Relaxed structures from a DFT study of interstitial Ag in LiNbO3 (R3c)

They can include metastable forms and reference structures, such as a clean host or a free molecule. Learned potentials proposed many of the starting structures, and made any amorphous part.

A periodic cell (AgLi38Nb38O114, charge +2, atomic moments summing to 0.9 μB), relaxed in r2SCAN with forces of up to 0.12 eV/Å left:
191
Lattice="7.7065 10.3818 4.6279 12.8441 -1.4831 -4.6279 -5.1376 11.8649 -4.6279" pbc="T T T"
Li 7.714 10.384 -9.238
O 8.384 8.943 -7.681
O 6.122 10.49 -7.695
O 8.582 11.672 -7.701
Li 5.141 8.894 -6.937
Li 10.25 8.868 -6.949
Li 7.691 13.333 -6.94
Nb 10.29 14.756 -6.264
Nb 10.266 5.92 -6.241
Nb 2.568 10.385 -6.16
Nb 7.693 10.37 -6.246
O 12.15 3.004 -5.373
O 9.269 4.549 -5.381
O 6.819 5.75 -5.368
O 11.942 5.726 -5.387
O 4.46 7.474 -5.368
O 9.599 7.469 -5.36
O 6.714 9.005 -5.372
O 11.867 9.02 -5.358
O -0.892 10.192 -5.365
O 9.385 10.199 -5.378
O 7.024 11.916 -5.369
O 12.149 11.922 -5.371
O 9.291 13.441 -5.365
O 4.143 13.464 -5.361
O 6.822 14.639 -5.383
O 11.943 14.655 -5.357
O 9.597 16.385 -5.414
O 11.849 17.947 -5.398
O 1.578 9 -5.341
O 4.257 10.211 -5.336
O 1.871 11.926 -5.335
Li 10.249 2.948 -4.634
Li 2.575 7.402 -4.629
Li 7.71 7.406 -4.633
Li 12.824 7.37 -4.633
Li -0.004 11.861 -4.647
Li 5.14 11.864 -4.63
Li 10.271 11.853 -4.609
Li 7.708 16.301 -4.648
Li 12.841 16.322 -4.642
Nb 12.799 4.384 -3.97
Nb -2.607 13.33 -3.972
Nb 10.267 -0.004 -3.928
Nb 7.721 4.451 -3.921
Nb -0.01 8.879 -3.914
Nb 5.153 8.887 -3.915
Nb 10.263 8.916 -3.943
Nb 7.708 13.347 -3.932
Nb 2.566 13.365 -3.91
Nb 12.848 13.351 -3.922
Nb 10.273 17.817 -3.905
Nb 15.416 17.775 -3.917
O 5.842 1.54 -3.074
O 10.954 1.526 -3.059
O 3.568 3.079 -3.07
O 8.705 3.075 -3.055
O 6.039 4.259 -3.075
O 11.151 4.257 -3.062
O 3.249 5.986 -3.053
O 8.408 5.991 -3.056
O 13.422 6.019 -3.118
O 0.985 7.517 -3.05
O -1.696 8.704 -3.052
O 3.468 8.705 -3.058
O 8.596 8.725 -3.05
O 0.675 10.429 -3.056
O 5.841 10.434 -3.055
O 10.957 10.45 -3.067
O 16.051 10.389 -3.052
O -1.59 11.951 -3.073
O 3.567 11.99 -3.065
O 13.829 11.976 -3.056
O 16.302 13.137 -3.056
O 0.874 13.185 -3.065
O 6.026 13.174 -3.055
O 11.163 13.174 -3.053
O 8.399 14.894 -3.073
O 13.524 14.887 -3.051
O 1.051 16.413 -3.072
O 6.137 16.433 -3.057
O 11.258 16.45 -3.067
O 8.6 17.622 -3.061
O 13.722 17.617 -3.073
O 8.608 -0.195 -3.018
O 13.832 3.09 -3.047
O 6.142 7.518 -3.048
O 11.274 7.57 -3.041
O 13.824 8.712 -3.027
O 8.698 11.99 -3.048
O -1.898 14.812 -3.011
O 3.273 14.895 -3.038
O 16.394 16.415 -3.05
O 3.472 17.628 -3.046
O 10.957 19.333 -3.007
Li 2.574 10.376 -2.453
Ag 15.436 5.937 -2.403
Li 7.717 1.477 -2.32
Li -0.006 5.92 -2.332
Li 5.151 5.907 -2.348
Li 10.283 5.928 -2.32
Li 7.712 10.387 -2.32
Li 12.837 10.392 -2.342
Li 0.023 14.837 -2.323
Li 5.143 14.842 -2.313
Li 10.276 14.838 -2.339
Li 15.412 14.819 -2.313
Li 7.713 19.286 -2.308
Li 15.412 8.916 -1.665
Nb -0.095 11.883 -1.682
Nb -0.008 2.93 -1.637
Nb 5.157 2.944 -1.631
Nb 10.267 2.956 -1.605
Nb 2.583 7.377 -1.637
Nb 7.729 7.424 -1.624
Nb 12.792 7.451 -1.601
Nb 5.159 11.886 -1.642
Nb 10.293 11.873 -1.622
Nb 15.41 11.882 -1.622
Nb 2.574 16.319 -1.608
Nb 7.707 16.308 -1.614
Nb 12.854 16.319 -1.608
Nb 5.148 20.737 -1.613
O 1.875 0.044 -0.755
O 4.488 4.508 -0.798
O 6.743 6.034 -0.754
O 1.861 8.946 -0.773
O 12.115 8.986 -0.75
O 14.473 10.426 -0.758
O 4.147 10.487 -0.797
O 19.539 10.479 -0.756
O 11.972 11.69 -0.752
O 1.672 11.752 -0.813
O 1.882 17.874 -0.756
O 4.14 1.601 -0.747
O 1.669 2.783 -0.735
O 6.831 2.783 -0.746
O 9.609 4.512 -0.735
O 1.584 6.051 -0.725
O 11.877 6.054 -0.737
O 4.235 7.235 -0.719
O 9.399 7.236 -0.746
O 7.022 8.946 -0.73
O 17.196 8.934 -0.749
O 9.287 10.504 -0.741
O 6.817 11.685 -0.741
O 17.083 11.669 -0.749
O 4.451 13.394 -0.736
O 9.591 13.398 -0.736
O 14.718 13.392 -0.739
O 6.711 14.941 -0.744
O 1.564 14.967 -0.731
O 11.848 14.959 -0.747
O 4.251 16.13 -0.731
O 9.38 16.13 -0.742
O 7.024 17.849 -0.742
O 4.138 19.394 -0.737
O 1.687 20.618 -0.733
O 14.482 7.417 -0.646
Li 2.614 4.446 -0.03
Li 7.741 4.431 -0.005
Li 5.119 8.903 -0.024
Li 10.265 8.9 0.01
Li 7.707 13.348 -0.003
Li 2.565 13.405 -0.01
Li 12.84 13.362 -0.005
Li 5.141 17.791 -0.001
Li 15.397 8.909 0.415
Nb 2.503 10.477 0.435
Nb 5.215 5.896 0.644
Nb 10.277 5.928 0.707
Nb 7.739 10.372 0.673
Nb 12.844 10.385 0.7
Nb 5.144 14.827 0.691
Nb 10.272 14.814 0.69
O 3.554 5.517 1.484
O 3.571 9.159 1.538
O 5.779 7.467 1.588
O 10.969 7.48 1.568
O 8.701 9.011 1.562
O 13.837 9.046 1.618
O 6.039 10.216 1.577
O 11.179 10.206 1.575
O 8.398 11.915 1.574
O 6.137 13.458 1.567
O 8.602 14.641 1.582
O 5.815 16.36 1.573
Li 7.713 7.405 2.31
Li 5.117 11.895 2.269
Li 10.289 11.86 2.305
Nb 5.216 8.953 2.975

A periodic cell (AgLi38Nb38O114, charge +5), relaxed in r2SCAN:
191
Lattice="7.7065 10.3818 4.6279 12.8441 -1.4831 -4.6279 -5.1376 11.8649 -4.6279" pbc="T T T"
Li 7.711 10.369 -9.221
O 8.373 8.959 -7.688
O 6.141 10.51 -7.684
O 8.607 11.709 -7.683
Li 10.232 8.851 -7.002
Li 5.148 8.889 -6.935
Li 7.668 13.347 -6.91
Nb 7.653 10.379 -6.262
Nb 10.342 14.648 -6.327
Nb 10.283 5.914 -6.22
Nb 2.565 10.395 -6.158
O 9.611 16.432 -5.461
O 11.797 17.912 -5.464
O 12.148 2.995 -5.356
O 9.275 4.553 -5.36
O 6.825 5.734 -5.355
O 4.47 7.467 -5.367
O 9.593 7.463 -5.363
O 6.725 9.015 -5.363
O 11.867 9.024 -5.368
O -0.899 10.2 -5.362
O 9.392 10.204 -5.376
O 7.044 11.925 -5.358
O 12.136 11.937 -5.378
O 6.824 14.629 -5.374
O 11.95 14.669 -5.353
O 11.959 5.746 -5.332
O 1.579 9.012 -5.341
O 4.259 10.202 -5.35
O 1.879 11.936 -5.334
O 4.147 13.474 -5.341
O 9.3 13.478 -5.341
Li 12.829 7.395 -4.729
Li 0.005 11.87 -4.67
Li 7.671 16.302 -4.653
Li 12.875 16.296 -4.652
Li 10.223 2.947 -4.635
Li 2.575 7.407 -4.632
Li 7.7 7.388 -4.642
Li 5.138 11.856 -4.625
Li 10.264 11.875 -4.586
Nb 12.8 4.327 -4.002
Nb 10.225 8.979 -4.022
Nb -2.638 13.317 -4.032
Nb 10.269 0.026 -3.931
Nb 7.713 4.443 -3.908
Nb -0.013 8.876 -3.913
Nb 5.141 8.889 -3.915
Nb 2.567 13.368 -3.906
Nb 7.689 13.356 -3.902
Nb 12.867 13.35 -3.92
Nb 15.412 17.763 -3.895
Nb 10.279 17.79 -3.806
O 10.958 1.545 -3.058
O 3.579 3.097 -3.053
O 3.254 5.996 -3.061
O 13.625 5.977 -3.073
O 0.985 7.52 -3.057
O 11.275 7.506 -3.107
O 3.459 8.711 -3.067
O 0.656 10.44 -3.057
O 5.817 10.441 -3.051
O 10.968 10.416 -3.051
O -1.606 11.993 -3.069
O 13.846 11.973 -3.054
O 16.302 13.114 -3.05
O 0.878 13.18 -3.061
O -1.858 14.919 -3.088
O 8.395 14.917 -3.078
O 6.131 16.439 -3.052
O 3.459 17.62 -3.052
O 8.582 17.646 -3.058
O 13.699 17.606 -3.079
O 8.625 -0.182 -3.008
O 5.837 1.539 -3.039
O 8.721 3.081 -3.046
O 13.845 3.087 -3.046
O 6.035 4.274 -3.035
O 11.19 4.282 -3.033
O 8.389 5.987 -3.041
O 6.15 7.533 -3.046
O -1.693 8.694 -3.047
O 8.612 8.725 -3.047
O 13.795 8.702 -3.043
O 16.053 10.315 -3.019
O 3.556 11.995 -3.041
O 8.713 11.997 -3.048
O 6.026 13.174 -3.029
O 11.174 13.15 -3.041
O 3.244 14.917 -3.037
O 13.531 14.881 -3.042
O 11.25 16.407 -3.048
O 16.394 16.42 -3.026
O 0.969 16.463 -3.029
O 10.972 19.339 -3.026
Li 2.55 10.36 -2.544
Li 0.016 5.923 -2.366
Li 5.14 5.943 -2.377
Li 7.693 10.416 -2.357
Li 7.717 1.493 -2.301
Li 10.227 5.883 -2.33
Li 12.852 10.401 -2.33
Li 0.066 14.83 -2.333
Li 5.127 14.84 -2.311
Li 10.265 14.816 -2.3
Li 15.427 14.816 -2.3
Li 7.701 19.3 -2.308
Ag 15.417 5.946 -2.135
Nb -0.013 2.91 -1.659
Nb 12.634 7.453 -1.733
Li 15.397 8.934 -1.697
Nb -0.127 11.902 -1.707
Nb 5.145 2.988 -1.598
Nb 10.27 2.955 -1.596
Nb 2.58 7.376 -1.639
Nb 7.75 7.451 -1.645
Nb 5.14 11.872 -1.619
Nb 10.313 11.893 -1.628
Nb 15.405 11.876 -1.616
Nb 2.58 16.329 -1.602
Nb 7.692 16.305 -1.6
Nb 12.865 16.303 -1.59
Nb 5.157 20.722 -1.623
O 14.583 7.254 -0.851
O 1.577 6.041 -0.753
O 9.406 7.244 -0.752
O 1.851 8.953 -0.79
O 19.543 10.465 -0.762
O 17.094 11.657 -0.753
O 1.655 11.78 -0.795
O 1.896 17.888 -0.75
O 1.883 0.071 -0.747
O 4.145 1.619 -0.746
O 1.665 2.8 -0.743
O 6.819 2.801 -0.728
O 4.445 4.527 -0.704
O 9.612 4.522 -0.738
O 6.738 6.06 -0.72
O 11.876 6.051 -0.736
O 4.246 7.253 -0.747
O 12.173 8.942 -0.729
O 17.182 8.926 -0.732
O 7.024 8.95 -0.732
O 14.477 10.413 -0.746
O 4.152 10.47 -0.736
O 9.29 10.495 -0.733
O 6.81 11.685 -0.739
O 11.977 11.658 -0.742
O 4.447 13.392 -0.724
O 9.6 13.39 -0.729
O 14.72 13.372 -0.71
O 6.7 14.945 -0.735
O 11.847 14.949 -0.742
O 1.555 14.974 -0.736
O 4.241 16.141 -0.709
O 9.373 16.125 -0.744
O 7.019 17.855 -0.743
O 4.128 19.417 -0.725
O 1.653 20.609 -0.707
Li 2.564 4.46 -0.084
Li 5.14 8.894 -0.09
Li 7.749 4.428 -0.006
Li 10.294 8.894 0.035
Li 2.572 13.435 -0.017
Li 7.699 13.358 -0.022
Li 12.83 13.36 0.017
Li 5.144 17.805 0.013
Li 15.466 8.954 0.405
Nb 2.446 10.501 0.393
Nb 5.258 5.957 0.617
Nb 7.796 10.377 0.622
Nb 10.27 5.918 0.703
Nb 12.869 10.398 0.724
Nb 5.141 14.836 0.7
Nb 10.274 14.825 0.7
O 5.999 10.23 1.543
O 3.421 5.849 1.565
O 5.791 7.495 1.588
O 10.944 7.487 1.578
O 3.474 9.001 1.602
O 8.678 9.022 1.582
O 13.874 9.015 1.588
O 11.19 10.191 1.574
O 8.394 11.908 1.579
O 6.142 13.466 1.573
O 8.6 14.635 1.578
O 5.817 16.354 1.602
Li 5.101 11.938 2.244
Li 7.727 7.387 2.336
Li 10.319 11.864 2.263
Nb 5.276 9.061 2.915

A periodic cell (AgLi38Nb38O114, charge +4, atomic moments summing to 0.9 μB), relaxed in r2SCAN with forces of up to 0.14 eV/Å left:
191
Lattice="7.7065 10.3818 4.6279 12.8441 -1.4831 -4.6279 -5.1376 11.8649 -4.6279" pbc="T T T"
Li 7.711 10.374 -9.217
O 8.376 8.951 -7.679
O 6.136 10.503 -7.681
O 8.604 11.695 -7.68
Li 10.24 8.855 -6.969
Li 5.155 8.89 -6.932
Li 7.675 13.341 -6.915
Nb 10.34 14.669 -6.319
Nb 10.285 5.915 -6.219
Nb 2.568 10.393 -6.153
Nb 7.677 10.373 -6.246
O 9.611 16.44 -5.488
O 12.156 3.001 -5.353
O 9.276 4.551 -5.363
O 6.821 5.739 -5.355
O 4.467 7.47 -5.365
O 9.6 7.463 -5.355
O 6.721 9.011 -5.361
O 11.87 9.021 -5.362
O -0.898 10.197 -5.356
O 9.393 10.195 -5.369
O 7.043 11.921 -5.357
O 12.138 11.932 -5.373
O 6.823 14.633 -5.371
O 11.952 14.664 -5.355
O 11.957 5.74 -5.339
O 1.578 9.01 -5.336
O 4.257 10.208 -5.335
O 1.877 11.931 -5.326
O 4.149 13.468 -5.34
O 9.297 13.477 -5.343
Li 12.839 7.383 -4.67
Li 0.003 11.866 -4.655
Li 7.687 16.303 -4.66
Li 12.858 16.309 -4.65
Li 10.24 2.947 -4.628
Li 2.576 7.405 -4.627
Li 7.709 7.396 -4.63
Li 5.143 11.858 -4.62
Li 10.264 11.861 -4.587
Nb 12.808 4.349 -3.979
Nb 10.242 8.946 -3.978
Nb -2.629 13.314 -4.013
Nb 10.27 0.012 -3.922
Nb 7.721 4.446 -3.909
Nb -0.009 8.873 -3.907
Nb 5.148 8.885 -3.909
Nb 12.861 13.347 -3.916
Nb 2.569 13.368 -3.901
Nb 7.694 13.354 -3.906
Nb 15.414 17.764 -3.896
Nb 10.273 17.806 -3.839
O 10.955 1.536 -3.052
O 3.578 3.09 -3.056
O 3.254 5.991 -3.052
O 13.586 5.993 -3.081
O 11.295 7.522 -3.082
O 3.462 8.708 -3.059
O 0.662 10.436 -3.051
O -1.6 11.978 -3.066
O 13.842 11.972 -3.053
O 0.88 13.179 -3.056
O -1.864 14.874 -3.057
O 8.397 14.912 -3.075
O 11.251 16.423 -3.064
O 8.586 17.637 -3.057
O 13.704 17.61 -3.077
O 8.615 -0.19 -3.009
O 5.846 1.539 -3.046
O 8.721 3.079 -3.044
O 13.839 3.078 -3.047
O 6.042 4.264 -3.047
O 11.186 4.277 -3.034
O 8.401 5.988 -3.043
O 0.987 7.518 -3.049
O 6.15 7.526 -3.041
O -1.693 8.695 -3.043
O 8.613 8.721 -3.042
O 13.8 8.709 -3.036
O 16.055 10.331 -3.023
O 5.824 10.434 -3.044
O 10.963 10.425 -3.049
O 3.559 11.99 -3.04
O 8.707 11.995 -3.045
O 16.303 13.117 -3.049
O 6.025 13.17 -3.032
O 11.171 13.157 -3.042
O 3.257 14.906 -3.028
O 13.529 14.881 -3.043
O 1.006 16.438 -3.043
O 6.132 16.438 -3.049
O 16.395 16.417 -3.027
O 3.463 17.622 -3.042
O 10.973 19.333 -3.011
Li 2.558 10.362 -2.525
Li 7.722 1.487 -2.308
Li 0.011 5.921 -2.341
Li 5.148 5.923 -2.35
Li 10.256 5.905 -2.321
Li 7.703 10.398 -2.337
Li 12.851 10.403 -2.334
Li 0.059 14.826 -2.324
Li 5.134 14.84 -2.305
Li 10.27 14.824 -2.303
Li 15.422 14.812 -2.299
Li 7.703 19.297 -2.3
Ag 15.416 5.961 -2.182
Nb 12.686 7.464 -1.669
Li 15.396 8.931 -1.683
Nb -0.119 11.893 -1.692
Nb -0.012 2.92 -1.642
Nb 5.155 2.97 -1.606
Nb 10.268 2.956 -1.593
Nb 2.586 7.377 -1.632
Nb 7.737 7.428 -1.624
Nb 5.144 11.872 -1.619
Nb 10.304 11.887 -1.621
Nb 15.409 11.876 -1.612
Nb 2.577 16.324 -1.597
Nb 7.697 16.304 -1.6
Nb 12.861 16.308 -1.596
Nb 5.155 20.725 -1.615
O 16.935 6.064 -0.836
O 1.854 8.951 -0.782
O 19.543 10.468 -0.755
O 1.661 11.772 -0.793
O 1.88 0.061 -0.742
O 4.145 1.611 -0.741
O 1.67 2.793 -0.734
O 6.826 2.79 -0.726
O 4.471 4.517 -0.743
O 9.609 4.516 -0.73
O 1.582 6.045 -0.738
O 6.739 6.047 -0.73
O 11.874 6.051 -0.736
O 4.245 7.244 -0.732
O 9.406 7.24 -0.745
O 14.521 7.358 -0.731
O 7.025 8.947 -0.729
O 17.188 8.926 -0.736
O 12.132 8.965 -0.727
O 14.467 10.419 -0.748
O 4.153 10.469 -0.741
O 9.284 10.501 -0.728
O 6.809 11.685 -0.733
O 11.971 11.674 -0.738
O 17.09 11.657 -0.748
O 4.449 13.389 -0.721
O 9.595 13.395 -0.729
O 14.723 13.378 -0.716
O 6.702 14.942 -0.733
O 1.559 14.969 -0.732
O 11.843 14.954 -0.745
O 4.244 16.135 -0.709
O 9.375 16.126 -0.74
O 1.888 17.881 -0.747
O 7.022 17.852 -0.737
O 4.129 19.41 -0.723
O 1.658 20.61 -0.712
Li 2.597 4.471 -0.056
Li 5.133 8.886 -0.068
Li 7.739 4.431 0.002
Li 10.271 8.898 0.036
Li 2.57 13.424 -0.007
Li 7.702 13.354 -0.007
Li 12.837 13.364 0.011
Li 5.143 17.799 0.014
Li 15.428 8.923 0.406
Nb 2.46 10.494 0.41
Nb 5.228 5.928 0.648
Nb 7.776 10.376 0.639
Nb 10.268 5.921 0.71
Nb 12.858 10.396 0.723
Nb 5.143 14.831 0.703
Nb 10.275 14.821 0.702
O 3.478 5.697 1.514
O 5.788 7.483 1.59
O 10.951 7.485 1.581
O 3.479 9.031 1.59
O 8.682 9.02 1.582
O 13.856 9.025 1.603
O 6 10.22 1.551
O 11.185 10.2 1.586
O 8.39 11.907 1.586
O 6.142 13.464 1.579
O 8.603 14.633 1.586
O 5.818 16.354 1.6
Li 7.719 7.392 2.331
Li 5.107 11.926 2.262
Li 10.306 11.865 2.284
Nb 5.259 9.031 2.93

A periodic cell (AgLi38Nb38O114, charge +1), relaxed in r2SCAN:
191
Lattice="7.7065 10.3818 4.6279 12.8441 -1.4831 -4.6279 -5.1376 11.8649 -4.6279" pbc="T T T"
Li 7.703 10.38 -9.247
O 8.389 8.987 -7.695
O 6.125 10.508 -7.673
O 8.592 11.708 -7.684
Li 5.136 8.927 -6.936
Li 10.268 8.913 -6.932
Li 7.713 13.365 -6.929
Nb 10.277 5.947 -6.216
Nb 2.578 10.406 -6.241
Nb 7.712 10.398 -6.241
Nb 10.273 14.837 -6.159
O 6.818 5.762 -5.359
O 9.571 7.492 -5.362
O 6.724 9.018 -5.377
O 11.848 9.023 -5.37
O 1.559 9.051 -5.404
O -0.897 10.236 -5.375
O 4.248 10.199 -5.351
O 9.384 10.215 -5.364
O 1.883 11.947 -5.37
O 7.015 11.93 -5.359
O 12.163 11.935 -5.361
O 4.145 13.467 -5.355
O 6.818 14.648 -5.35
O 11.843 17.918 -5.356
O 12.156 2.981 -5.304
O 9.29 4.58 -5.345
O 11.941 5.778 -5.315
O 4.454 7.458 -5.344
O 9.284 13.459 -5.327
O 11.961 14.669 -5.332
O 9.575 16.381 -5.324
Li 10.272 2.964 -4.608
Li 7.71 7.421 -4.616
Li 12.841 7.427 -4.608
Li 2.556 7.475 -4.627
Li 0.002 11.906 -4.624
Li 5.132 11.868 -4.623
Li 10.283 11.867 -4.627
Li 7.697 16.314 -4.619
Li 12.845 16.323 -4.633
Nb -0.025 8.992 -3.963
Nb 10.273 0.005 -3.917
Nb 7.721 4.447 -3.913
Nb 12.844 4.447 -3.925
Nb 5.169 8.899 -3.93
Nb 10.268 8.885 -3.931
Nb 2.567 13.343 -3.914
Nb 7.692 13.335 -3.908
Nb 12.863 13.344 -3.91
Nb -2.568 13.362 -3.919
Nb 10.277 17.816 -3.907
Nb 15.421 17.824 -3.939
O 8.594 -0.163 -3.05
O 3.596 3.134 -3.059
O 6.158 7.521 -3.071
O 1.152 7.75 -3.103
O 10.969 10.441 -3.058
O 0.678 10.508 -3.071
O 8.688 11.966 -3.054
O 16.259 13.129 -3.067
O 11.172 13.161 -3.068
O 3.246 14.894 -3.064
O 13.555 14.895 -3.057
O 0.983 16.424 -3.066
O 3.453 17.625 -3.055
O 13.71 17.641 -3.058
O 5.814 1.547 -3.047
O 10.96 1.541 -3.042
O 8.709 3.086 -3.042
O 13.844 3.109 -2.996
O 6.045 4.288 -3.038
O 11.187 4.269 -3.032
O 3.184 5.903 -3.019
O 8.41 5.991 -3.047
O 13.533 5.988 -3.043
O 11.269 7.54 -3.05
O -1.657 8.724 -3.026
O 3.537 8.707 -3.004
O 8.605 8.721 -3.041
O 13.735 8.719 -3.043
O 5.843 10.449 -3.043
O 16.108 10.425 -3.036
O -1.591 12.003 -3.042
O 3.56 11.975 -3.047
O 13.834 11.967 -3.036
O 0.887 13.191 -3.043
O 6.016 13.174 -3.031
O -1.899 14.891 -3.005
O 8.378 14.888 -3.047
O 6.133 16.44 -3.043
O 11.262 16.439 -3.046
O 16.345 16.498 -2.992
O 8.596 17.634 -3.039
O 10.968 19.356 -3.042
Ag -0.013 5.92 -2.838
Li 10.275 14.816 -2.468
Li 7.709 1.49 -2.304
Li 5.141 5.94 -2.338
Li 10.287 5.93 -2.301
Li 15.41 5.926 -2.302
Li 2.564 10.376 -2.312
Li 7.714 10.37 -2.3
Li 12.853 10.369 -2.308
Li -0.01 14.833 -2.305
Li 5.114 14.835 -2.333
Li 15.429 14.822 -2.304
Li 7.714 19.299 -2.324
Li 2.573 4.433 -1.658
Nb 12.899 16.367 -1.659
Nb -0.016 2.949 -1.598
Nb 5.157 2.958 -1.617
Nb 10.281 2.961 -1.594
Nb 2.581 7.42 -1.596
Nb 7.703 7.398 -1.61
Nb 12.848 7.409 -1.606
Nb 17.964 7.419 -1.606
Nb 5.144 11.833 -1.617
Nb 10.291 11.814 -1.646
Nb 0 11.878 -1.6
Nb 15.416 11.856 -1.599
Nb 2.543 16.314 -1.624
Nb 7.676 16.327 -1.633
Nb 5.109 20.784 -1.626
O 9.584 13.401 -0.824
O 11.914 14.912 -0.802
O 4.233 16.109 -0.785
O 9.389 16.163 -0.761
O 1.669 20.599 -0.751
O 1.881 0.079 -0.738
O 4.142 1.615 -0.733
O 6.819 2.803 -0.734
O 1.712 2.88 -0.725
O 4.356 4.489 -0.747
O 9.598 4.507 -0.73
O 1.689 5.974 -0.685
O 6.703 6.03 -0.747
O 11.85 6.055 -0.73
O 4.27 7.241 -0.747
O 9.384 7.234 -0.731
O 14.521 7.241 -0.727
O 1.879 8.932 -0.711
O 7.015 8.938 -0.743
O 12.159 8.958 -0.734
O 17.291 8.959 -0.73
O 4.139 10.493 -0.736
O 9.277 10.495 -0.736
O 14.414 10.498 -0.731
O 19.573 10.476 -0.731
O 1.675 11.674 -0.725
O 6.809 11.684 -0.716
O 11.949 11.69 -0.736
O 17.105 11.685 -0.742
O 4.434 13.39 -0.739
O 14.748 13.404 -0.723
O 1.569 14.944 -0.739
O 6.723 14.962 -0.713
O 1.888 17.863 -0.736
O 7.023 17.855 -0.713
O 4.149 19.41 -0.72
Li 7.714 4.447 0.003
Li 5.137 8.895 0.008
Li 10.275 8.894 0.003
Li 15.411 8.904 0.008
Li 2.541 13.326 0.003
Li 7.736 13.34 0.007
Li 12.893 13.325 0.007
Li 5.101 17.773 0
Li 2.564 4.456 0.421
Nb 10.364 14.805 0.456
Nb 5.132 5.933 0.699
Nb 10.264 5.946 0.703
Nb 2.568 10.379 0.719
Nb 7.692 10.362 0.707
Nb 12.837 10.375 0.7
Nb 5.069 14.777 0.654
O 5.536 16.419 1.517
O 3.476 5.744 1.622
O 5.812 7.455 1.581
O 10.963 7.472 1.59
O 3.557 9.002 1.577
O 8.698 8.989 1.579
O 13.84 9.029 1.572
O 6.009 10.188 1.565
O 11.156 10.208 1.574
O 8.382 11.851 1.627
O 6.15 13.504 1.594
O 8.78 14.419 1.553
Li 7.693 7.407 2.322
Li 5.144 11.858 2.323
Li 10.289 11.881 2.287

A periodic cell (AgLi16Nb16O48, charge +5), relaxed in r2SCAN with forces of up to 0.41 eV/Å left:
81
Lattice="-5.1376 -8.8986 0 -10.2753 0 0 -5.1376 -2.9662 -9.2559" pbc="T T T"
Li -10.26 -11.792 -9.251
Nb -12.899 -10.488 -8.608
Nb -15.511 -5.855 -8.609
Nb -10.195 -5.906 -8.609
Nb -18.003 -10.378 -8.413
O -12.068 -8.87 -7.718
O -14.532 -7.388 -7.715
O -6.871 -6.125 -7.663
O -12.014 -5.992 -7.72
O -9.599 -4.357 -7.666
O -6.721 -2.87 -7.655
O -9.413 -10.615 -7.594
O -14.474 -10.522 -7.603
O -17.365 -8.815 -7.584
O -9.383 -7.25 -7.592
O -14.759 -4.473 -7.601
O -11.832 -2.823 -7.587
Li -15.53 -8.965 -6.983
Li -10.203 -8.951 -6.986
Li -12.877 -4.335 -6.992
Li -7.729 -4.449 -6.883
Nb -12.869 -7.412 -6.842
Nb -7.691 -7.325 -6.223
Nb -10.245 -3.051 -6.231
Nb -5.258 -2.975 -6.223
O -16.055 -10.291 -5.359
O -8.782 -8.751 -5.358
O -13.76 -3.215 -5.359
O -10.979 -10.351 -5.28
O -13.742 -8.701 -5.289
O -16.35 -7.589 -5.286
O -11.315 -7.541 -5.292
O -13.542 -6.019 -5.291
O -8.432 -5.847 -5.326
O -6.174 -4.357 -5.33
O -11.279 -4.321 -5.293
O -8.599 -3.152 -5.324
Li -18.003 -10.38 -4.841
Li -10.265 -5.885 -4.598
Li -5.213 -5.926 -4.601
Li -7.714 -1.545 -4.605
Ag -12.864 -7.419 -4.083
Nb -12.916 -4.281 -3.952
Nb -15.564 -9.029 -3.949
Nb -10.124 -8.935 -3.949
Nb -7.727 -4.452 -3.886
O -12.013 -8.929 -3.05
O -14.605 -7.401 -3.055
O -11.987 -5.917 -3.054
O -6.892 -9.054 -3.007
O -9.633 -7.39 -2.999
O -6.693 -5.793 -3.007
O -9.415 -4.685 -3.017
O -4.235 -4.635 -3.015
O -12.142 -2.876 -3.003
O -7.093 -2.881 -3.012
O -4.168 -1.415 -2.994
O -9.329 -1.332 -2.999
Li -7.701 -7.353 -2.325
Li -10.255 -3.028 -2.339
Li -5.236 -2.987 -2.338
Li -12.867 -7.415 -1.73
Nb -10.286 -5.963 -1.561
Nb -5.138 -5.911 -1.565
Nb -7.765 -1.477 -1.565
Nb -2.595 -1.484 -1.596
O -6.142 -7.307 -0.766
O -10.996 -4.391 -0.773
O -6.054 -1.661 -0.764
O -8.444 -8.86 -0.692
O -8.615 -6.139 -0.708
O -5.815 -4.375 -0.709
O -3.545 -2.866 -0.684
O -8.749 -2.841 -0.706
O -11.196 -1.622 -0.684
O -13.522 -8.848 -0.63
O -11.303 -7.272 -0.635
O -13.771 -6.138 -0.635
Li -7.724 -4.451 -0.596
Li -12.822 -4.521 -0.006
Li -5.246 -0.004 -0.003
